First-principles data

When Ta5V in P4/mmm is calculated with PBEsol, the density of states within about 0.4 eV of the Fermi energy is 1.381 states/eV per atom. When CoPt2Ni in P4/mmm is calculated with HISS (remark: doubtful; without LO-TO splitting), the highest phonon wavenumber at q = 0 (without LO–TO splitting) is 241 cm^-1. When Nb2MoZn in P4/mmm is calculated with optB88-vdW (remark: doubtful), the Fermi velocity averaged over the Fermi surface is 3.934 10⁵ m/s. When PdSn in P213 is calculated with PBEsol, the room-temperature resistivity is 66.9 uOhm cm. We ran PBEsol on MgIn2SnAs4 in I-42m (at p = 0.5 GPa) and found that its frequency of the lowest Γ-point optical mode (negative values denote imaginary frequencies) is 51.58 cm^-1. When SrPtGe3 in I4mm (in the unit cell of SrNiGe3) is calculated with HSE06, the density of states within about 0.2 eV of the Fermi energy is 0.247 states/eV per atom. When BaSn2 in Fd-3m is calculated with LAK, the volume per atom is 34.1 Å³ per atom. In experiments on BaSn2 (P-3m1), the volume is 34.65 Å³/atom (293 K, diffraction). We ran MS-PBEl on W2VSi2 in P4/mbm and found that its volume per atom is 13.9 Å³ per atom.